Calculated properties

WGeSi (I4mm), (110) surface, 6.9 Å film; DFT-PBE; DOS near EF (about ±0.2 eV) 0.659 states/eV per atom
Nb1 Se8 Ta1 (P422); PET-OMat-S (machine-learned potential); formation enthalpy -0.53 eV/atom
Zn2PBr (P3m1), sheet, 3 layers; PBE+D3(BJ); calculated Eg 0.00 eV
Al1 In1 N2 (Cm), Hᵢ⁰ defect, biaxial ε∥ = +1%, (101̄0) plane in the ordered lattice's basis, cell size 32 atoms, μi at pure-element values; PBE+rVV10L (remark: doubtful: it includes the strain energy of another functional's geometry); defect formation energy 1.43 eV
(100) Ge2 Pt1 surface (Pnnm), 14.6-Å-thick slab; BLYP; DOS near EF (about ±0.2 eV) 0.449 states/eV per atom
(100) Ge2 Si2 Ta1 Ti1 surface (C2), 8.6-Å-thick slab; DFT-PBE; work function 4.32 eV
(112̄0) C1 Hf1 N1 Zr1 surface (P3m1), 9.6-Å-thick slab; PET-MAD-S 1.6 (machine-learned potential); surface energy σ 2.97 J m-2
Mo1 S3 Se1 Ti1 (P3m1), Sb_S defect (site 3 of 3), substituted fraction x = 1/12; DFT (LDA); substitution energy 2.20 eV
(101̄0) Br3 Cd1 Cs1 surface (P6₃/mmc), 6.6-Å-thick slab; HSE06@PBE; IP 6.51 eV
Co1 Te2 (Pnnm), Hᵢ⁰ defect, Te-rich environment, 24 atoms per supercell; DFT-PBE (remark: doubtful: it includes the strain energy of another functional's geometry); defect formation energy 1.10 eV
Ag3 Au1, (111)-oriented film, around 9 angstroms thick, outermost gold swapped out for tin; DFT-PBEsol; mean nearest-neighbour (NN) spacing 2.860 angstrom; vertical distance between the top and bottom atoms 7.517 angstrom; distance from a substituted site to the nearest host atom in the film 2.878 angstrom
Ga2PSb (P3m1), neutral Ga-on-P antisite, 36-atom cell, from the pure elements; PBE+D3(BJ) (remark: doubtful: it includes the strain energy of another functional's geometry); defect formation energy 1.16 eV
PbSbAsO6 (P312); DFT (LDA); directional harmonic mean hole mass ⟨1/mh*⟩⁻¹ 0.667 mₑ
HfVO4 (P-421m); MACE-MPA-0 (machine-learned potential) (remark: without LO-TO splitting); ω_max(Γ) 757 cm⁻¹
(0001) Cu3 Ga1 surface (P6₃/mmc), 6.4-Å-thick slab; DFT-PBE; DOS near EF (about ±0.2 eV) 0.434 states/eV per atom
(110) L10 AuCu surface, 10.1-Å-thick slab; EAM (force field); surface energy σ 1.42 J m-2
N1 Ti3 Zn3 (Fd3̄m), C_N defect, substituted fraction x = 1/4; DFT (r2SCAN); DOS near EF (about ±0.4 eV) 0.670 states/eV per atom
Hf2 S6 Zr1, nanosheet; DFT-PBE; IP 6.42 eV
Al1 Ga1 O3 (R3c); MACE-MPA-0 (machine-learned potential); compression modulus 219 GPa
Al2 As2 Ga1 P1 (P3m1), V_As⁰ defect (next to 3 Al and 1 Ga), 24-atom supercell; DFT-PBE (remark: doubtful: the moment doesn't fit the electron count, so bands are partly filled on this k-mesh); net spin magnetic moment per cell 0.880 μB; highest spin magnetic moment among all atomic sites 0.051 μB
Pb2PF (R-3m), (11-20) surface, 4.2 Å film; DFT (LDA); EA 3.31 eV
O1 S1 Zn2 (P4̄m2); AM05; calculated Eg 0.58 eV [lab value: ZnO0.5S0.5 (alloy): band gap = 2.6 eV (film)]
Mg1 O2 Pb1 (P4mm); rev-vdW-DF2; ρ 6.251 g/cm3; mean nearest-neighbour (NN) spacing 2.104 angstrom; avg. distance from Pb to its 4 NNs 2.344 angstrom; avg. distance from Mg to its 4 NNs 2.024 angstrom
Ca1 Si1, (001)-oriented film, ~8 Å thick; DFT-PBE; work function 3.39 eV
(101̄1) N3 Ta2 V1 surface (P6̄2m), 7.2-Å-thick slab; DFT-PBEsol; mean nearest-neighbour (NN) spacing 1.948 angstrom; vertical distance between the film's topmost and bottommost nuclei 6.380 angstrom; shortest interatomic distance 1.854 angstrom
(112̄0) N2 Si1 Zn1 surface (R3m), 7.6-Å-thick slab; DFT-PBE; surface energy σ 0.99 J m-2
(010) Hf1 O4 Si1 surface (Cmmm), 12.9-Å-thick slab; DFT (LDA); EA 6.05 eV
Be1 Co2 Si1 (Fm3̄m); DFT-PBE (remark: doubtful); DOS near EF (about ±0.4 eV) 0.400 states/eV per atom
GdN (Fm-3m), (001) surface, 14.8 Å film; DFT-PBEsol; DOS near EF (about ±0.2 eV) 0.027 states/eV per atom; spin polarization around the Fermi energy 65.84 %; highest spin magnetic moment among all atomic sites 6.811 μB
TiO₂-B, V_Ti⁰ defect (6-fold site), 36-atom supercell; r2SCANh; calculated largest eigenvalue gap in the neighborhood of the Fermi level 1.708 eV; calculated HOMO-LUMO energy gap ΔEHL 1.311 eV; net spin magnetic moment per cell 4 μB; highest spin magnetic moment among all atomic sites 0.763 μB [lab value: TiO2 (TiO2 (B), C2/m): band gap = 3.0 eV (n-type)]
zinc-blende AlAs (F-43m), (110) surface, 14.1 Å film; HSEsol; calculated Eg 1.49 eV [lab value: bulk AlAs (F-43m): band gap = 2.16 eV]
K3 Nb2 O9 Ta1 (P4mm); DFT-PBE; unit-cell edge length a 4.006 angstrom; unit-cell parameter c 12.41 angstrom